First-principles data

ordered Ga0.75Al0.25P0.25As0.75 (space group R3m, #160), ε_biax = +2.4% in the (11-20) plane by r2SCAN (remark: without LO-TO splitting) → ω_max(Γ) 366 cm^-1
TaPt (space group Pmma, #51), +2% uniaxial deformation along [001] by PBEsol (remark: without LO-TO splitting) → ω_max(Γ) 183 cm^-1
MgGa2Te4 (space group P-42m, #111) by PBEsol+D3(BJ)-ATM (remark: without LO-TO splitting) → ω_max(Γ) 290 cm^-1
V8Pd (space group I4/mmm, #139), P = 4.5 GPa by PET-OMAD-S (machine-learned potential) (remark: without LO-TO splitting) → ω_max(Γ) 310 cm^-1
ZrSe2 (space group P63mc, #186) by rVV10 (remark: without LO-TO splitting) → ω_max(Γ) 245 cm^-1
WSnS2Se2 (space group P-3m1), on the lattice of VSnS2Se2 by rVV10 (remark: without LO-TO splitting) → ω_max(Γ) 340 cm^-1
Ta2NbNi (space group P4/mmm, #123) by HSE06 (remark: without LO-TO splitting) → ω_max(Γ) 238 cm^-1
CsNaSeF6 (space group P312, #149), ε_biax = +1% in the (0001) plane by PBEsol (remark: without LO-TO splitting) → ω_max(Γ) 517 cm^-1
ordered Sc0.25In0.25Al0.5N (space group R-3m, #166) by PBEsol (remark: without LO-TO splitting) → ω_max(Γ) 719 cm^-1
NaInS2 (space group C2) by PBEsol (remark: without LO-TO splitting) → ω_max(Γ) 300 cm^-1 [experimental value: NaInS2 (rhombohedral layered, R-3m): highest zone-centre phonon = 293 cm⁻¹ (film, 300 K, Raman)]
HfVC (space group Pmn21, #31) by PET-OMat-S (machine-learned potential) (remark: without LO-TO splitting) → ω_max(Γ) 639 cm^-1
LiScNiSi (space group F-43m), -1.2% biaxial strain in the (001) plane by r2SCAN (remark: without LO-TO splitting) → ω_max(Γ) 464 cm^-1